{"formula": "lead fluorobromide (PbBrF)", "sg": "P4/nmm", "xc": "LDA", "lattice constant a [Å]": 4.102, "lattice constant c [Å]": 7.382, "experiment": "a = 4.18, c = 7.59 Å (PbFCl type)"}
{"formula": "Ba₂B₆O₉(OH)₄", "sg": "P2₁", "xc": "LDA", "lattice constant a [Å]": 6.663, "lattice constant b [Å]": 8.602, "lattice constant c [Å]": 8.294, "cell angle β [degrees]": 100.71}
{"formula": "rubidium dihydrogen phosphate (RbH₂PO₄)", "sg": "I-42d", "xc": "HSEsol", "lattice constant a [Å]": 7.546, "lattice constant c [Å]": 7.202, "experiment": "a = 7.606, c = 7.301 Å (KDP type, 298 K)"}
{"formula": "L12 Mn₃Ir", "sg": "Pm-3m", "xc": "AM05", "lattice constant a [Å]": 3.610, "experiment": "a = 3.78 Å (L12 (AuCu3 type))"}
{"formula": "FeB-type TiSi", "sg": "Pnma", "xc": "B3LYP", "lattice constant a [Å]": 6.569, "lattice constant b [Å]": 3.643, "lattice constant c [Å]": 5.008, "experiment": "a = 6.55, b = 3.64, c = 4.99 Å (published cell of synthetic TiSi, on the paper's own axes)"}
{"formula": "orthorhombic BaZn₂As₂", "xc": "r2SCAN", "lattice constant a [Å]": 10.026, "lattice constant b [Å]": 4.254, "lattice constant c [Å]": 10.865, "experiment": "a = 10.01, b = 4.246, c = 10.91 Å (diffraction, on the paper's own axes)"}
{"formula": "stannite-type copper cobalt tin sulfide", "xc": "HSE06", "lattice constant a [Å]": 5.418, "lattice constant c [Å]": 10.884, "experiment": "a = 5.399 Å (tetragonal)"}
{"formula": "β-gallium nitride", "xc": "optB86b-vdW", "lattice constant a [Å]": 4.528, "experiment": "a = 4.5 Å (cubic)"}
{"formula": "tantalum tetrachloride (TaCl₄)", "sg": "C2/m", "xc": "revPBE+D3", "lattice constant a [Å]": 11.668, "lattice constant b [Å]": 6.767, "lattice constant c [Å]": 8.176, "cell angle β [degrees]": 131.93, "experiment": "a = 11.898, b = 6.775, c = 8.145 Å (diffraction cell quoted from ICSD 402406, on the paper's own axes)"}
{"formula": "bismuth zinc oxyborate (Bi₂ZnB₂O₇)", "sg": "Pba2", "xc": "HSE06+D3", "lattice constant a [Å]": 10.752, "lattice constant b [Å]": 10.916, "lattice constant c [Å]": 4.866, "experiment": "a = 10.823, b = 11.016, c = 4.884 Å (293 K, diffraction, on the paper's own axes)"}
{"formula": "tantalum nickel sulfide (Ta₂NiS₅)", "sg": "Cmcm", "xc": "PBE+D3", "lattice constant a [Å]": 3.375, "lattice constant b [Å]": 11.969, "lattice constant c [Å]": 15.022, "experiment": "a = 3.415, b = 12.146, c = 15.097 Å (orthorhombic, earlier experimental structure determination, on the paper's own axes)"}
{"formula": "tetragonal barium carbide", "sg": "I4/mmm", "xc": "PBE0", "lattice constant a [Å]": 4.376, "lattice constant c [Å]": 7.216, "experiment": "a = 4.41 Å (tI6)"}